Simulation summary

Co (Fm-3m), (111) surface, 6.1 Å film; WC; electron work function 5.13 eV; vs measured: Co (fcc, Fm-3m): work function 5 eV
ScVAl2 (Pmmm), (110) surface, 4.6 Å film; RPBE; electron work function 3.75 eV
Hf2Zr2Te5Se3, sheet; HSE06 (remark: doubtful: this k-mesh is coarse for a metal); electron work function 4.87 eV
Zn2NiPt, slab model of the (110) surface, ~9 Å slab cut parallel to the {101} planes of the tetragonal parent structure; RPBE; electron work function 4.19 eV
PbSi2C3 (Imm2), (100) surface, 8.2 Å film; PW91; electron work function 4.81 eV
orthorhombic W2Nb(100) surface (Fmmm), 6.4 Å thin film; PBE; electron work function 4.10 eV
cubic Co3Mo(111) surface (Pm-3m), 4.1 Å thin film; PBEsol; electron work function 5.11 eV
orthorhombic Hg2K(110) surface (Imma), 6.7 Å thin film; revPBE; electron work function 1.33 eV
2H-gold(0001) surface, 17.0 Å thin film; LDA (remark: doubtful: the k-mesh, or the interpolation on it, may be too coarse); electron work function 5.53 eV; vs measured: Au (fcc, Fm-3m): work function 5.33 eV
HfSi, (100) film, about 10 Å thick; PBEsol; electron work function 2.89 eV
yttrium monoantimonide (YSb), slab model of the (001) surface, thickness ~12 Å, La replacing the outermost Y atoms; PBE; electron work function 3.48 eV
hexagonal close-packed metallic lithium(0001) surface, 12.7 Å thin film; LDA; electron work function 3.44 eV; vs measured: Li (bcc, Im-3m): work function 2.93 eV (298 K)
SnGe (C2/m), (100) surface, 10.7 Å film; PBE; electron work function 4.18 eV
Hf6C5 (C2/m), (110) surface, 14.0 Å film; PBEsol; electron work function 2.91 eV
tetragonal tungsten silicide(101) surface, 5.9 Å thin film; PBE; electron work function 5.12 eV; vs measured: WSi2 (I4/mmm): work function 4.7 eV (approximate mid-value of reported values)
trigonal strontium disilicide (SrSi2) (P-3m1), (11-20) facet, 7.9 Å thin film; PBE; electron work function 3.48 eV
Pt3Au (C2/c), (001) surface, 6.9 Å film; PBE; electron work function 5.61 eV
Ti3HfCN3 (R3m), (11-20) surface, 7.7 Å film; PBE; electron work function 3.19 eV
NbTaPdS6, 2D slab; LDA; electron work function 5.76 eV
hcp metallic silver(0001) surface, 7.1 Å thin film; r²SCAN; electron work function 4.49 eV; vs measured: Ag (Fm-3m): work function 4.5 eV (approximate value)
Ge3S2Se3Te, 2D slab; HSE06 (remark: doubtful: this k-mesh is coarse for a metal); electron work function 5.57 eV
bct elemental tin(100) surface (I4/mmm), 10.9 Å thin film; PBE+SOC; electron work function 3.83 eV; vs measured: Sn (I41/amd): work function 4.4 eV ((100) face)
gallium monoselenide (GaSe), neutral Ga_Se in a sheet, cell size N_atoms = 36; PBEsol (remark: doubtful); electron work function 5.01 eV
orthorhombic Nb2CN(001) surface (Pmmn), 18.8 Å thin film; r²SCAN; electron work function 3.39 eV
tetragonal CrTiN2(110) surface (P4/mmm), 4.2 Å thin film; PBEsol; electron work function 3.36 eV
tetragonal Bi2Fe2Rb(101) surface (I4/mmm), 10.5 Å thin film; PBE; electron work function 2.59 eV
tetragonal zirconium trialuminide(100) surface, 4.0 Å thin film; r²SCAN; electron work function 4.01 eV; vs measured: ZrAl3 (phase not stated): work function 3.31 eV (1400 K, approximate)
metallic rhodium (Rh), slab model of the (111) surface, thickness ~11 Å, Ni replacing the outermost Rh atoms; RPBE; electron work function 4.68 eV
trigonal SnSeTe(11-20) surface (P3m1), 8.3 Å thin film; PBEsol; electron work function 4.83 eV
S-Al2CuMg(001) surface, 14.1 Å thin film; PBE; electron work function 4.24 eV
tetragonal Pd4Se(001) surface (P-421c), 11.3 Å thin film; r²SCAN; electron work function 4.72 eV
orthorhombic WVSi4(010) surface (Cmmm), 7.8 Å thin film; PBE; electron work function 4.36 eV